Calculated properties

Crystal & Symmetry & System & experimental value & Functional & Remark & Volume [A^3/atom] \\
\hline
PdPt$_3$GeSi$_3$ & #6 & -1.5% (100) biaxial strain & - & vdW-DF2 & - & 17.4 \\
Sn3Si7 & R3m & -2.4% biaxial strain in the (0001) plane & - & r²SCAN & - & 23.4 \\
In2AsSb & P-4m2 & - & - & PBE+D4 & - & 32.0 \\
Tl$_2$S & #194 & - & Tl2S (R3): volume = 28.91 Å³/atom (diffraction) & SevenNet-l3i5 (machine-learned potential) & - & 28.1 \\
TlCu$_2$Se$_2$O$_{10}$ & #12 & -3% (001) biaxial strain & - & SevenNet-0 (machine-learned potential) & doubtful: it relaxed to a cell whose proportions differ from the given one's by over 8% & 16.7 \\
bct Sn & I4/mmm & -1.2% biaxial strain in the (110) plane & unstrained Sn (I4/mmm): volume = 29.51 Å³/atom (diffraction) & DFT-LDA & - & 25.5 \\
AlCdCuO$_3$ & #156 & external pressure of 8 GPa & - & GGA-PBEsol & - & 10.0 \\
Al$_2$CS & #160 & - & - & GGA-PBEsol & - & 15.3 \\
Al$_2$InCo$_6$Fe$_3$ & #71 & -3.6% (001) biaxial strain & - & MACE-MPA-0 (machine-learned potential) & - & 11.6 \\
LiLa2FeO6 & R-3 & +2.4% biaxial strain in the (0001) plane & - & GGA-PBEsol & - & 11.3 \\
ordered Ge$_{0.25}$Si$_{0.75}$O$_2$ & #12 & - & - & rigid-ion Morse (force field) & - & 8.6 \\
HfPtSi & Pnma & -1.5% uniaxial strain along [001] & unstrained HfPtSi (Pnma): volume = 15.91 Å³/atom (diffraction) & GGA-PBEsol & - & 15.8 \\
Al3B5N8 & Amm2 & at 6 GPa & - & PBEsol+D3(BJ) & - & 9.2 \\
Al3GaAs4 & P-43m & +1.5% biaxial strain in the (111) plane & - & GGA-PBE & - & 24.2 \\
FeRuBi$_2$O$_6$ & #12 & - & - & GGA-PBEsol & - & 12.2 \\
WMoCo3Ru3 & P-6m2 & - & - & GGA-PBE & - & 13.0 \\
SnO$_2$ & #227 & - & SnO2 (P42/mnm): volume = 11.92 Å³/atom (diffraction) & rigid-ion Morse (force field) & - & 29.0 \\
GaN & - & - & volume = 11.52 Å³/atom (diffraction) & GGA-PBE & - & 11.9 \\
cotunnite-type PbBr$_2$ & - & - & volume = 30.32 Å³/atom (diffraction) & vdW-DF-C09 & - & 29.5 \\
ordered Cd$_{0.5}$Zn$_{0.5}$PtF$_6$ & #2 & -3% (001) biaxial strain & - & GGA-PBE & - & 13.8 \\
LiTlI$_2$ & #123 & - & - & RPBE & - & 37.0 \\
ScBiO2S & I4mm & - & - & MACE-MPA-0+D3(BJ) (machine-learned potential) & - & 15.3 \\
Mg3SnO & Pm-3m & - & - & SevenNet-l3i5 (machine-learned potential) & - & 16.1 \\
bcc Ti & - & - & volume = 17.68 Å³/atom (298 K, diffraction) & r²SCAN & - & 17.3 \\
ZnFe$_2$LiAs$_2$ & #51 & +2% (001) biaxial strain & - & GGA-PBEsol & - & 14.3 \\
TaSi3C4 & P3m1 & - & - & DFT-LDA & - & 11.2 \\
Ge3C & R3m & at 12 GPa & - & DFT-LDA & - & 14.7 \\
MnCd$_2$O$_4$ & #69 & - & - & GGA-PBEsol & - & 11.2 \\
O3-CoNaO$_2$ & - & uniaxial strain ε = -1.5% along [0001] & - & GGA-PBEsol & - & 9.2 \\
CaC2-type BaO$_2$ & - & uniaxial strain ε = +1.5% along [110] & unstrained BaO2 (I4/mmm): volume = 16.52 Å³/atom (diffraction) & r²SCAN & - & 16.7 \\
Pt$_6$FeMn & #123 & - & - & GGA-PBEsol & - & 14.4 \\
PbSiCSe & #160 & external pressure of 2 GPa & - & RPBE & - & 24.1 \\